{"formula": "AlYO3", "sg": "R-3c", "xc": "optB88-vdW", "theoretical bandgap energy [eV]": 5.09}
{"formula": "FeSi-type RuSi", "sg": "P213", "case": "-3% uniaxial strain along [111]", "xc": "GGA-PBE", "remark": "without LO-TO splitting", "highest phonon wavenumber at q = 0 (without LO–TO splitting) [cm^-1]": 461}
{"formula": "VHfO4", "sg": "Pc", "xc": "SevenNet-0 (machine-learned potential)", "bulk modulus [GPa]": 189}
{"formula": "GaAuO2", "sg": "R3m", "xc": "rev-vdW-DF2", "cell volume per atom [Å^3/atom]": 13.6}
{"formula": "B2 AlFe", "measured": "volume 12.32 Å³/atom (diffraction)", "xc": "GGA-PBE", "cell volume per atom [Å^3/atom]": 11.9}
{"formula": "Ir3Ge7-type Mo3Sb7", "case": "+1.5% strain along [111], no Poisson relaxation", "xc": "PET-OMAD-S (machine-learned potential)", "strain energy E_s [meV/atom]": 3.036, "uniaxial stress (tension positive) [GPa]": 2.944}
{"formula": "ordered Sn0.25Ge0.25Si0.5O2", "sg": "Pm", "case": "uniaxial strain ∥ [001]: +0.8%", "xc": "MACE-MPA-0 (machine-learned potential)", "cell volume per atom [Å^3/atom]": 9.6}
{"formula": "HgIn2Te4", "sg": "Ama2", "measured": "HgIn2Te4 (I-4): volume 33.81 Å³/atom (diffraction)", "xc": "r²SCAN", "cell volume per atom [Å^3/atom]": 36.4}
{"formula": "SnBi2ZnO6", "sg": "R3", "xc": "MACE-MPA-0 (machine-learned potential)", "second-order elastic constant C44 [GPa]": 18.80, "ν (Hill average)": 0.405, "speed of sound (longitudinal, polycrystalline) [km/s]": 3.495, "transverse sound velocity v_t of the polycrystalline aggregate [km/s]": 1.397, "Debye temperature (elastic) [K]": 195.4}
{"formula": "ordered Ge1.5Sn1.5N4", "sg": "Pm", "xc": "PBE0@PBE", "theoretical direct band gap [eV]": 2.675}
{"formula": "Ag3CuCl4", "sg": "R-3m", "xc": "GGA-PBE", "cell volume per atom [Å^3/atom]": 20.7}
{"formula": "HfSi2Ge3", "sg": "I-4m2", "xc": "MACE-MPA-0 (machine-learned potential)", "remark": "doubtful: it relaxed to a cell whose proportions differ from the given one's by over 8%", "formation energy from the elements [eV per atom]": 0.22}
{"formula": "Co7Zr4Ge6", "sg": "Im-3m", "xc": "GGA-PBE", "a [Å]": 7.882, "mass density [g/cm^3]": 8.228, "average distance from each atom to its closest neighbor [Å]": 2.521, "minimum first-shell distance around Co [Å]": 2.433, "d_max from Co to its first coordination shell [Å]": 2.513}
{"formula": "ordered AlAs0.5Sb0.5", "sg": "P3m1", "case": "biaxial ε_∥ = -2%, (0001) plane", "xc": "B3PW91", "theoretical direct band gap [eV]": 1.488}
{"formula": "ordered Ge0.5Si2.5N4", "sg": "F-43m", "xc": "PET-OMAD-S (machine-learned potential)", "formation energy from the elements [eV per atom]": -1.03}
{"formula": "TiS2", "case": "isolated sheet, cell parameters taken from TiSe2", "xc": "GGA-PBE", "average distance from each atom to its closest neighbor [Å]": 2.458, "distance between the outermost atomic planes [Å]": 2.736, "mean distance d_avg of the 3 nearest atoms from the S site [Å]": 2.458}
{"formula": "In2EuAs2", "sg": "P6_3/mmc", "case": "uniaxial strain ∥ [1-100]: +2%", "measured": "unstrained In2EuAs2 (P63/mmc): volume 27.42 Å³/atom (90 K, diffraction)", "xc": "GGA-PBEsol", "cell volume per atom [Å^3/atom]": 27.1}
{"formula": "Mo2W5Ta", "sg": "Pm", "case": "+2% equibiaxial strain in (010), other strain components zero", "xc": "GGA-PBEsol", "remark": "doubtful", "strain energy E_s [meV/atom]": 25.34}
{"formula": "NbPbO3", "sg": "Pm-3m", "xc": "PET-OMAD-S (machine-learned potential)", "speed of sound (longitudinal, polycrystalline) [km/s]": 5.381, "transverse sound velocity v_t of the polycrystalline aggregate [km/s]": 2.558, "Debye temperature (elastic) [K]": 362.1}
{"formula": "Ge2C", "sg": "Imm2", "xc": "DFT-LDA", "mean density of states in a window of roughly ±0.2 eV centred on E_F [states/eV per atom]": 0.066}
{"formula": "AlGa4BN6", "sg": "P3m1", "xc": "PET-OMat-S (machine-learned potential)", "cell volume per atom [Å^3/atom]": 10.6}
{"formula": "SnPbSeTe", "sg": "P4/mmm", "case": "at 3 gigapascals", "xc": "PET-OMat-S (machine-learned potential)", "cell volume per atom [Å^3/atom]": 29.9}
{"formula": "TiSi2O6", "sg": "C222", "xc": "GGA-PBE", "remark": "doubtful", "CBM effective mass [m_e]": 3.33}
{"formula": "RuAsP", "sg": "Pmn2_1", "measured": "RuAsP (loellingite, Pnnm): density 7.41 g/cm³ (298 K)", "xc": "GGA-PBE", "a [Å]": 2.953, "cell length b [Å]": 5.325, "lattice parameter c [Å]": 6.080, "mass density [g/cm^3]": 7.189, "average distance from each atom to its closest neighbor [Å]": 2.362, "minimum first-shell distance around Ru [Å]": 2.348}
{"formula": "rock salt CeSb", "measured": "saturation moment per atom 1 μB (field-aligned paramagnetic phase above the 1/3 plateau, single crystal, SQUID magnetometry)", "xc": "DFT-LDA", "net spin moment [Bohr magnetons per atom]": 0.51}
{"formula": "WTiS3Te", "sg": "P3m1", "xc": "r²SCAN+rVV10", "mean density of states in a window of roughly ±0.2 eV centred on E_F [states/eV per atom]": 0.294, "electron spin polarization in an energy window around E_F [%]": 50.58, "maximum atom-resolved spin moment [Bohr magnetons]": 0.136}
{"formula": "HfSiO4", "sg": "F-43m", "case": "biaxial ε_∥ = -2.4%, (001) plane", "xc": "GGA-PBE", "strain energy E_s [meV/atom]": 6.561, "average in-plane stress (tensile positive) [GPa]": -1.812}
{"formula": "Sn2La3Ca3", "sg": "Pmmm", "case": "-4.5% equibiaxial strain in (001), other strain components zero", "xc": "PBE+D3(BJ)", "mean density of states in a window of roughly ±0.2 eV centred on E_F [states/eV per atom]": 0.974}
{"formula": "ordered Hf0.75Zr0.25O2", "sg": "Amm2", "case": "uniaxial strain ∥ [001]: +2%", "xc": "r²SCAN", "strain energy E_s [meV/atom]": 3.649, "uniaxial stress (tension positive) [GPa]": 5.550}
{"formula": "CrSi2", "sg": "P6_422", "measured": "C33 385.2 GPa (single crystal), C44 149.1 GPa (single crystal), Poisson's ratio 0.18, Debye temperature 793 K (single crystal, from elastic constants, from the single-crystal elastic constants of Nakamura)", "xc": "GGA-PBE", "second-order elastic constant C33 [GPa]": 410.6, "second-order elastic constant C44 [GPa]": 152.2, "ν (Hill average)": 0.184, "speed of sound (longitudinal, polycrystalline) [km/s]": 8.971, "transverse sound velocity v_t of the polycrystalline aggregate [km/s]": 5.580, "Debye temperature (elastic) [K]": 802.6}
{"formula": "ordered CdS0.4Se0.4Te0.2", "sg": "I-4m2", "xc": "mBJ", "CBM effective mass [m_e]": 0.19}
{"formula": "Ca4Cd4As3PCl4", "sg": "P-6m2", "case": "biaxial ε_∥ = +1%, (0001) plane", "xc": "GGA-PBE", "a [Å]": 9.472, "lattice parameter c [Å]": 6.045, "mass density [g/cm^3]": 3.561, "average distance from each atom to its closest neighbor [Å]": 2.716, "minimum first-shell distance around P [Å]": 2.665, "d_max from P to its first coordination shell [Å]": 2.665}